DFT results

rVV10 gives NiGa2S4 (C2/m, #12) (-4.5% axial strain along [010] at fixed cross-section) a magnetic moment of 0.00 μB per atom. DFT (r2SCAN) predicts that EuC2 (I4/mmm, #139) ((001) in-plane biaxial strain of +3%, no out-of-plane cell relaxation) has a magnetic moment of 2.29 μB per atom. Experiment gives unstrained EuC2 (C2/c) a saturation moment per atom of 2.233 μB (ceramic, 2.5 K, vibrating sample magnetometry up to 14 T). LAK predicts that Mn2As (P4/nmm, #129) has a magnetic moment of 2.54 μB per atom. DFT (PBEsol) gives CrTiSi3C5 (P3m1, #156) a magnetic moment of 0.20 μB per atom. SOGGA predicts that GdAgO (P4/nmm, #129) has a magnetic moment of 2.33 μB per atom. r²SCAN+rVV10 predicts that TiCoNiAl (F-43m, #216) has a magnetic moment of 0.50 μB per atom. vdW-DF2 predicts that Rh5Co (P4/mmm) has a magnetic moment of 0.00 μB per atom. r²SCAN+rVV10 gives NiFeS2 (P-4m2) a magnetic moment of 0.22 μB per atom. DFT (r2SCAN) predicts that CoCu2 (P-62m, #189) (same cell size and shape as CoAl2) has a magnetic moment of 0.66 μB per atom. DFT (r2SCAN) gives VRuO4 (Cmmm, #65) (same cell size and shape as TaRuO4) a magnetic moment of 0.48 μB per atom. DFT (LDA) gives VNi2Pd (P4/mmm, #123) a magnetic moment of 0.28 μB per atom. MS-PBEl gives Fe2Ni3Au (P4/mmm, #123) a magnetic moment of 1.28 μB per atom. DFT (LDA) gives CrFe2Pd2 (I4/mmm, #139) (remark: doubtful: the result may owe much to the strain of another method's geometry) a magnetic moment of 0.72 μB per atom. DFT (PBEsol) predicts that V2Co3 (I4/mmm, #139) (under 16 GPa) has a magnetic moment of 0.35 μB per atom. DFT (PBEsol) gives Mn5Pd (P4/mmm, #123) (remark: doubtful) a magnetic moment of 0.46 μB per atom. PBEsol+SOC gives Mn3Co4Ge2 (P-3m1, #164) a magnetic moment of 1.39 μB per atom. TASK predicts that PbMn2I6 (C2/m, #12) has a magnetic moment of 1.11 μB per atom. BEEF-vdW gives Cr2InGaO6 (Pm, #6) (same cell size and shape as Mo2InGaO6) a magnetic moment of 0.58 μB per atom. DFT (PBEsol) gives Y2VPt3 (R-3m, #166) a magnetic moment of 0.11 μB per atom. r²SCAN+rVV10 gives Sc2TiMnAu8 (I4/mmm) a magnetic moment of 0.38 μB per atom. DFT (r2SCAN) predicts that KMnSe2 (I-4m2, #119) has a magnetic moment of 1.00 μB per atom. optB86b-vdW gives ilmenite-type NaMnCl3 (-3% biaxial strain parallel to (11-20)) a magnetic moment of 1.00 μB per atom. rev-vdW-DF2 gives SrMnSn (P4/nmm, #129) a magnetic moment of 0.00 μB per atom. rVV10 predicts that CuSiO3 (Pmma) (-0.5% biaxial strain in the (001) plane) (remark: not the ground state) has a magnetic moment of 0.20 μB per atom. v2-sregTM predicts that Sr2CoZnO2Se2 (P3m1, #156) (-1.5% axial strain along [11-20] at fixed cross-section) (remark: not the ground state) has a magnetic moment of 0.37 μB per atom. DFT (LDA) predicts that Co4Al3Sn (P4/mmm, #123) (same cell size and shape as Co4Al3Ge) has a magnetic moment of 0.10 μB per atom. DFT (r2SCAN) predicts that TaMnCrS6 (Cm, #8) has a magnetic moment of 0.67 μB per atom. DFT (PBEsol) gives FePt (Pmma, #51) a magnetic moment of 0.00 μB per atom. In the lab, FePt (P4/mmm) shows a saturation moment per atom of 1.7 μB (magnetization). DFT (r2SCAN) gives Ca2Pd2CoNiP4 (C222, #21) a magnetic moment of 0.15 μB per atom. hybrid DFT (HSE06) gives VPt2Al (Fm-3m, #225) a magnetic moment of 0.59 μB per atom. DFT (PBEsol) gives Co3Al (Fm-3m, #225) a magnetic moment of 0.99 μB per atom. optB86b-vdW gives Cd2MnI2Cl4 (C2/m, #12) a magnetic moment of 0.56 μB per atom.